According to HSE03, Mo2Ta [P-3m1, trigonal] has a mean density of states in a window of roughly ±0.4 eV centred on EF of 0.468 states/eV per atom.
According to PET-MAD-S 1.6 (machine-learned potential), a P(Si) center (site 5 of 5) in Sn5Ge2Si5 [P3m1, trigonal] (1 out of 15) has a ΔE_sub of 0.41 eV.
At the vdW-DF3-opt2 level, Al2In6Sb3P3As2 [Cm, monoclinic] (remark: doubtful: it includes the strain energy of another functional's geometry) shows a formation energy from the elements of -0.16 eV per atom.
According to MACE-MPA-0 (machine-learned potential), PbZnCu2Se4 [Fmm2, orthorhombic] has a mean atomic volume of 24.7 Å^3/atom.
At the rev-vdW-DF2 level, the (11-20) surface of Na2Li2SrP2 [R-3m] (6.6 Å film) (remark: doubtful: it includes the strain energy of another functional's geometry) shows an E_surf of 0.82 J m-2.
At the SG4 level, a (110)-oriented surface of RhMo2V3 [P4/mmm, tetragonal] (6.4 Å thick film) (remark: doubtful: it includes the strain energy of another functional's geometry) shows an E_surf of 2.95 J m-2.
At the r2SCAN level, AuBe5-type Ni5U shows a mean atomic volume of 12.5 Å^3/atom.
At the v2-sregTM level, a Zr(Sc) center (site 1 of 3) in Sc2S3 [R-3, rhombohedral] (1 out of 12) shows a net magnetic moment of the simulation cell (spin only) of 1.015 μ_B and a largest on-site spin moment of 0.321 μ_B.
At the optB88-vdW level, the (110) surface of Mg3Sc4Hf [P4/mmm] (11.4 Å film) shows a work function φ of 3.48 eV.
According to r2SCAN, a (110)-oriented surface of CrNb2Ta2N5 [I4mm, tetragonal] (6.5 Å thick film) (remark: not the ground state) has a mean nearest-neighbour distance of 2.092 Å and a distance between the top and bottom atomic planes of the slab of 4.670 Å.
According to SevenNet-0 (machine-learned potential), a Cu(Al) center (next to 6 Al and 8 Ru) in Al3Ru2 [I4/mmm, tetragonal] (1 out of 15) has a ΔE_sub of 2.09 eV.
According to HSE06, a (110)-oriented surface of CrMoTa4 [P4/mmm, tetragonal] (4.5 Å thick film) has a calculated E_gap of 0.00 eV.
According to Stillinger-Weber (force field), Zn4HgSe2S2Te [Pm, monoclinic] has a compression modulus of 83 GPa.
When undoped MgSiN2 (wurtzite-type superstructure, orthorhombic, Pna21) is measured, the band gap is 5.6 eV (powder, X-ray absorption and emission spectroscopy). At the r2SCAN level, Rh substituting for Mg in orthorhombic MgSiN2 [Pna21] (1 in 8) (remark: doubtful) shows a calculated largest gap near EF of 1.379 eV.
At the r2SCAN level, a Se(Cl) center in AuAgCs2Cl2Br4 [I4/mmm, tetragonal] (1 out of 8) shows a net magnetic moment of the simulation cell (spin only) of 1 μ_B and a largest on-site spin moment of 0.661 μ_B.
At the PBEsol+DMFT level, V substituting for Cd in wurtzite CdTe [P63mc] (1 in 18) shows a largest paramagnetic-state d-shell local moment at long times of 2.990 μ_B and a maximum equal-time d-shell moment of 3.114 μ_B.
According to vdW-DF3-opt2, AlGaPd2Mg4 [P-6m2, hexagonal] (remark: doubtful) has a mean density of states in a window of roughly ±0.4 eV centred on EF of 0.280 states/eV per atom.
According to r2SCAN, a (010)-oriented surface of Y2MgF8 [C2/m, monoclinic] (10.5 Å thick film) has an E_surf of 0.75 J m-2.
According to PBEsol, an Au(Be) center in behoite (BeH2O2) (1 out of 8) has a calculated largest gap near EF of 2.856 eV and a calculated gap between the highest occupied and lowest unoccupied levels of 0.356 eV.
At the HSE06 level, a (100)-oriented surface of Pt2Nb [Immm, orthorhombic] (4.2 Å thick film) shows a work function φ of 4.84 eV.
At the HSEsol level, VAgLi2S3Se [Cm, monoclinic] shows a calculated E_gap of 2.25 eV.
According to r2SCAN, a Ta(In) center in TlSe-type GaInTe2 (1 out of 8) (remark: doubtful: the cell's symmetry or starting geometry may have kept it from a lower structure) has a ΔE_sub of 4.16 eV.
At the HSE06 level, a V(Li)^0 center in Be2LiNaP2 [P-3m1, trigonal] (54-atom supercell, referenced to the pure elements) (remark: doubtful: it includes the strain energy of another functional's geometry) shows a defect formation energy of 2.91 eV.
According to r2SCAN, a Ga(Co) center in CoRhMnSi [F-43m, cubic] (1 out of 8) (remark: doubtful) has a ΔE_sub of 1.62 eV.